Computed values

According to r2SCAN meta-GGA, theta-Ga2Cu (+4.5% biaxial strain in (001), no Poisson relaxation) has a lowest zone-center optical phonon frequency (negative if imaginary) of 82.31 cm⁻¹.
According to PW91, ZrTe2 (space group P-3m1) (+2% biaxial strain in the (0001) plane) has a DOS near EF (about ±0.2 eV) of 0.308 states/eV per atom and an average Fermi velocity of 4.735 10⁵ m/s.
According to DFT-LDA, ZnPbSe2 (space group #140) has a cell volume per atom of 23 Å³ per atom.
At the GGA-PBE level, Ga3NAs2 (space group #156) (-1% uniaxial strain parallel to [0001]) shows an avg. transverse strain εT of 0.235 %.
According to MACE-MPA-0 (machine-learned potential), TiZrHf2S8 (space group #111) (under 7.5 GPa) has a cell volume per atom of 19 Å³ per atom.
According to MACE-MPA-0 (machine-learned potential), TiLi2Al (space group Fm-3m) has a compression modulus of 53 GPa.
At the r2SCAN+D3(BJ) level, PtMoS3Se (space group #6) shows a cell volume per atom of 19 Å³ per atom.
At the DFT-LDA level, Sn4PbTe5 (space group #139) shows a formation energy of -0.3 eV/atom.
According to PET-OMat-S (machine-learned potential), ordered Ge0.1875Si0.8125 (space group #6) ((001)-plane biaxial strain: -0.75%) has a cell volume per atom of 21 Å³ per atom.
According to GGA-PBEsol, Sn2BiLiO6 (space group #146) (under 8 GPa) has a lattice parameter a of 5.480 Å, a lattice parameter c of 13.69 Å, a volumetric mass density of 7.686 g/cm^3, an average nearest-neighbor distance of 2.066 Å, a shortest center-to-vertex distance in the O coordination polyhedron of 2.009 Å and a maximum first-shell O–neighbour separation r_max of 2.409 Å.
At the HSE06@PBE level, luzonite-type Al0.25Ga0.75As shows a calculated lowest direct band-gap energy E_dir of 1.544 eV. Experimentally, Al0.25Ga0.75As (alloy, F-43m) has a band gap of 1.81 eV (film, 300 K, direct, reflectivity).
At the r2SCAN meta-GGA level, Sn2Ni3Mn3 (space group #6) shows a DOS near EF (about ±0.2 eV) of 0.512 states/eV per atom, a spin polarization around the Fermi energy of -9.36 % and a largest local magnetic moment (spin contribution) of 3.769 Bohr magnetons.
At the PBE0@PBE level, α-CsSO2F shows a calculated band gap of 7.1 eV.
According to GGA-PBE, BiAgO2 (space group #15) (remark: without LO-TO splitting) has a highest phonon wavenumber at q = 0 (without LO–TO splitting) of 373 cm⁻¹.
According to GGA-PBE, ordered Ge0.125Si0.875 (space group #121) ((001)-plane biaxial strain: -1%) has a relative change in the (001) interplanar spacing of 0.738 %.
At the GFN1-xTB (tight binding) level, MoWS2Se2 (space group #6) ((001)-plane biaxial strain: -1.5%) shows a hole effective mass (harmonic mean over directions) of 1.095 m0, an E_strained − E_unstrained of 5.068 meV/atom and an average in-plane normal stress (+ tensile, − compressive) of -3.036 GPa.
According to GGA-PBEsol, rock-salt TiN (space group Fm-3m) has a DOS near EF (about ±0.2 eV) of 0.406 states/eV per atom, an average Fermi velocity of 7.272 10⁵ m/s, an isotropic shear modulus μ (Hill approximation) of 204.3 GPa, a Young's modulus E in the Hill approximation of 499.9 GPa, an elastic constant C11 of 649.1 GPa and an elastic constant C12 of 126.9 GPa. As measured, it has a shear modulus of 210 GPa (polycrystal, 298 K), a Young's modulus of 450 GPa (298 K), a C11 of 625 GPa (cubic) and a C12 of 165 GPa (cubic).
According to PET-OMat-S (machine-learned potential), NbTiSr2O6 (space group #123) ((110)-plane biaxial strain: +1.6%) has an E_strained − E_unstrained of 6.957 meV/atom and an average in-plane normal stress (+ tensile, − compressive) of 5.236 GPa.
At the HSE03 level, Ni3HgCs4F12 (space group #166) shows a largest local magnetic moment (spin contribution) of 1.775 Bohr magnetons.
According to GGA-PBE, ordered Mg0.2Zn0.8O (space group #8) ((100)-plane biaxial strain: +1%) has an average electron effective mass of 0.18 m0.
According to SevenNet-0 (machine-learned potential), Al2O3 (space group #160) has a cell volume per atom of 9 Å³ per atom. In experiments on Al2O3 (R-3c), the volume is 8.47 Å³/atom (300 K, diffraction).
At the GGA-PBE level, rock salt MnS (in the unit cell of MnSe) (remark: doubtful) shows a net magnetic moment μ of 2.4 μB/atom.
According to r2SCAN meta-GGA, δ3-MoN (+6.75% shear deformation between [0001] and [1-100]) (remark: doubtful: the cells may differ in a second way, such as a distortion that only some of them made, so their differences needn't come from the stated change) has a DOS near EF (about ±0.4 eV) of 0.397 states/eV per atom.
According to GFN1-xTB (tight binding), Al4NPAs2 (space group #8) (remark: without LO-TO splitting) has a highest phonon wavenumber at q = 0 (without LO–TO splitting) of 451 cm⁻¹.
According to SCAN, SnTiSr2O6 (space group #123) (remark: doubtful) has an average electron effective mass of 0.70 m0.
At the GGA-PBE level, TiZrHf2O8 (space group #25) ((001)-plane biaxial strain: -2%) shows a cell volume per atom of 20 Å³ per atom.
At the MACE-MPA-0 (machine-learned potential) level, ordered W0.5Mo0.5N (space group #164) shows an elastic constant C44 of 211.2 GPa, a polycrystalline Poisson's ratio ν (Hill average) of 0.289, a longitudinal sound velocity vl (polycrystalline) of 7.623 km s⁻¹, a shear sound speed (polycrystalline) of 4.153 km s⁻¹ and a θD^el of 641.1 K.
According to GGA-PBEsol, In2Mn3Re3C2 (space group #115) (-4.5% biaxial strain in (001), no Poisson relaxation) (remark: not the ground state) has a DOS near EF (about ±0.2 eV) of 0.856 states/eV per atom, a spin polarization around the Fermi energy of -0.09 %, a largest local magnetic moment (spin contribution) of 1.525 Bohr magnetons, an E_strained − E_unstrained of 110.7 meV/atom and an average in-plane normal stress (+ tensile, − compressive) of -33.84 GPa.
According to revPBE+D3(BJ), BiLiO2 (space group #99) (remark: doubtful: the cell is unstable against strain in DFT) has an elastic constant C11 of 119.7 GPa, an elastic constant C12 of 128.9 GPa, an elastic constant C13 of 14.71 GPa, an elastic constant C33 of 63.95 GPa and an elastic constant C44 of 9.08 GPa.
According to MACE-MPA-0 (machine-learned potential), Ge11Si (space group #156) has an isotropic shear modulus μ (Hill approximation) of 43.17 GPa, a Young's modulus E in the Hill approximation of 108.6 GPa, an elastic constant C11 of 139.8 GPa, an elastic constant C12 of 46.20 GPa, an elastic constant C13 of 37.99 GPa and an elastic constant C33 of 148.0 GPa.
According to revPBE, SrYPt4C4 (space group F222) has a formation energy of 0.2 eV/atom.
According to GGA-PBEsol, a sheet of NbWS2Se2 (-0.75% biaxial strain in its plane) has a DOS near EF (about ±0.2 eV) of 0.579 states/eV per atom.